Computed values

Within LDA, zirconium nitride (P63/mmc) (ε_[11-20] = -1.5%, uniaxial) is found to have a DOS within ~0.2 eV of EF of 0.264 states/eV per atom, an elastic strain energy of 3.885 meV/atom and a uniaxial stress (tension positive) of -7.032 GPa. wurtzite gallium phosphide was studied in PBE, where its theoretical density equals 4.007 g/cc, its average nearest-neighbor distance ⟨dNN⟩ equals 2.381 Å, its unit-cell parameter a equals 3.882 Å, its lattice parameter c equals 6.396 Å and its average distance from the P site to its 4 nearest neighbors equals 2.384 Å. Experimentally, GaP (F-43m) has a density of 4.1297 g/cm³ (single crystal, 300 K). Experimentally, GaP (P63mc) has a = 3.842, c = 6.335 Å (nanostructure, synchrotron X-ray diffraction). ordered Hg0.5Cd0.5Se (P63mc) was studied in PBE+D3(BJ), where its ΔHf equals -0.37 eV atom⁻¹. cinnabar-type mercury selenide (P3221) was studied in PBE+D3(BJ), where its B0 equals 30 GPa. Experimentally, HgSe (zincblende, F-43m) has a bulk modulus of 51.7 GPa.